Simulation summary

According to DFT (r2SCAN), MnCoAs (space group P4/nmm) (remark: doubtful) has a D(E) averaged from about 0.2 eV below to about 0.2 eV above EF of 0.249 states/eV per atom and a spin polarization P close to the Fermi level of -12.74 %. At the optB88-vdW level, NbAg (space group Cmmm) (at the lattice parameters of MoAg) shows a D(E) averaged from about 0.2 eV below to about 0.2 eV above EF of 0.738 states/eV per atom. According to DFT (r2SCAN), Sn2Si3C4Ge (space group Cm) (remark: doubtful: the k-mesh, or the interpolation on it, may be too coarse) has a D(E) averaged from about 0.2 eV below to about 0.2 eV above EF of 0.097 states/eV per atom. At the DFT (PBE) level, rock-salt chromium mononitride (space group Fm-3m) (remark: not the ground state) shows a D(E) averaged from about 0.2 eV below to about 0.2 eV above EF of 1.126 states/eV per atom, a spin polarization P close to the Fermi level of 70.77 % and a max. atomic spin moment ms of 2.442 μ_B. Measurements on it find an ordered moment of 2.4 μB (for Cr, in the orthorhombic phase below the Néel point, by neutron diffraction). According to PBE+rVV10L, C15 YIr2 (space group Fd-3m) (under biaxial strain of -1% in the (001) plane) has a D(E) averaged from about 0.2 eV below to about 0.2 eV above EF of 0.604 states/eV per atom. According to DFT (PBE), Nb4C3 (space group R-3m) has a D(E) averaged from about 0.2 eV below to about 0.2 eV above EF of 0.389 states/eV per atom. At the GFN1-xTB (tight binding) level, a sheet of Nb2Mo2S5Se3 shows a D(E) averaged from about 0.2 eV below to about 0.2 eV above EF of 0.789 states/eV per atom. According to DFT (PBE), TaAl (space group P4/mmm) has a D(E) averaged from about 0.2 eV below to about 0.2 eV above EF of 0.379 states/eV per atom, an average Fermi velocity of 5.663 10⁵ m/s, a C11 of 345.7 GPa, a C12 of 35.44 GPa, a C13 of 110.2 GPa and a C33 of 221.2 GPa. At the DFT (PBEsol) level, Pt3Zn3Sn2 (space group Pmm2) shows a D(E) averaged from about 0.2 eV below to about 0.2 eV above EF of 0.365 states/eV per atom. At the DFT (PBE) level, NaCl-type scandium bismuthide (+1% uniaxial deformation along [111]) shows a D(E) averaged from about 0.2 eV below to about 0.2 eV above EF of 0.196 states/eV per atom, an average Fermi velocity of 6.413 10⁵ m/s, a strain energy of 0.499 meV atom⁻¹ and a longitudinal stress in uniaxial tension (+) or compression (−) of 0.574 GPa. At the DFT (LDA) level, tin monophosphide (SnP) (space group F-43m) shows a D(E) averaged from about 0.2 eV below to about 0.2 eV above EF of 0.997 states/eV per atom, an average Fermi velocity of 4.973 10⁵ m/s and an energy difference ΔE with respect to the P-3m1 phase of 263.7 meV atom⁻¹. According to DFT (r2SCAN), a 2D slab of PtSSe has a D(E) averaged from about 0.2 eV below to about 0.2 eV above EF of 0.765 states/eV per atom.